Simulation summary

Pt₂Al₃ (P3̄m1, No. 164) / DFT-PBEsol / ΔHf: -1.00 eV atom⁻¹ [experiment: formation enthalpy = -475 kJ/mol (quoted from the de Boer and Pretorius compilations)]
Sc3GaN4 (P-6m2) / DFT (LDA) (remark: doubtful: it includes the strain energy of another functional's geometry) / ΔHf: -1.96 eV atom⁻¹